* TiNb2 (I4/mmm): TM DOS near E_F (about ±0.2 eV) 1.830 states/eV per atom, mean carrier speed at the Fermi energy 3.087 10⁵ m/s
* NiSi2P3 (100) surface (Imm2), 7.0-Å-thick slab: LDA (remark: doubtful) DOS near E_F (about ±0.2 eV) 0.172 states/eV per atom
* SrBeSbH (P3m1): PET-OMat-S (machine-learned potential) (remark: without LO-TO splitting) ω_max(Γ) 1478 cm^-1
* PtCd3Ag (Cm): PET-OMat-S (machine-learned potential) enthalpy of formation -0.16 eV atom⁻¹
* Ba3Au2In7 (R-3m): r2SCAN+SOC DOS near E_F (about ±0.4 eV) 0.466 states/eV per atom
* RbKSe5 (Cm), neutral Rb vacancy, 28-atom cell: vdW-DF-cx calculated largest energy gap near the Fermi level 0.866 eV, calculated gap between the highest occupied and lowest unoccupied levels 0.000 eV
* Co8Ga (001) surface (I4/mmm), 3.5-Å-thick slab: HSE06 (remark: doubtful: it includes the strain energy of another functional's geometry) surface energy σ 1.75 J m⁻²
* rock-salt ZrC, Cd-on-Zr substitution, dopant: Cd, 12.5%: r2SCAN DOS near E_F (about ±0.4 eV) 0.286 states/eV per atom
* BaIn2Te4 (I422), (100) surface, 12.7 Å film: r2SCAN+D3(BJ)-ATM electron affinity 4.10 eV
* Na2GaBO4 (I-4): PBEsol volume 10.7 A^3/atom
* Co3CdN (Pm-3m): r2SCAN a-axis lattice constant 3.821 Å [expt.: a = 3.842 Å (diffraction)]
* KAsS3 (P2_1), neutral As vacancy defect, 30-atom supercell: HSE06 calculated gap between the highest occupied and lowest unoccupied levels 0.819 eV, M_tot per cell 1 μ_B, largest local spin magnetic moment μ_spin 0.292 μ_B
* Pb8Se3Te4S (Pm): LDA (remark: doubtful: it includes the strain energy of another functional's geometry) formation energy referenced to the P2/m phases of Pb8Se3Te5 and Pb8Se3S5 17.79 meV atom⁻¹
* Ti3In2Se6 (C2/m), Pb-on-Ti substitution (site 2 of 2), substituted fraction x = 1/9: PBEsol DOS near E_F (about ±0.4 eV) 0.527 states/eV per atom
* EuTiO3Cl (110) surface (C2/m), 10.7-Å-thick slab: HSE06 magnetic moment 1.00 μB per atom
* Sc5Pd4Au (P4/mmm), neutral Pd vacancy (site 1 of 2), 40-atom cell: r2SCAN+SOC DOS near E_F (about ±0.4 eV) 0.663 states/eV per atom